* orthorhombic PdSn: TPSS mean atomic volume 19.2 A^3/atom; vs lab value: volume = 18.74 Å³/atom (diffraction)
* B2 ScCu [Pm-3m, cubic]: GGA-PBE mean atomic volume 17.3 A^3/atom; vs lab value: volume = 17.26 Å³/atom (diffraction)
* cubic BaWO3 [Pm-3m, cubic]: AM05 mean atomic volume 13.0 A^3/atom
* Ca2H3PO6 [P-62m], +1.2% uniaxial strain along [0001]: MACE-MPA-0 (machine-learned potential) mean atomic volume 11.3 A^3/atom
* cubic Sr2LaIn [Fm-3m, cubic]: GGA-PBEsol mean atomic volume 35.9 A^3/atom
* trigonal As2AlB3N6 [P3m1, trigonal]: r2SCAN+D3(BJ) mean atomic volume 10.7 A^3/atom
* monoclinic W2Se3S [Cm, monoclinic], biaxially strained by +3% in the (100) plane: GFN1-xTB (tight binding) mean atomic volume 19.1 A^3/atom
* rhombohedral PdCoOS [R3m, rhombohedral], biaxially strained by -2% in the (11-20) plane: LAK mean atomic volume 13.5 A^3/atom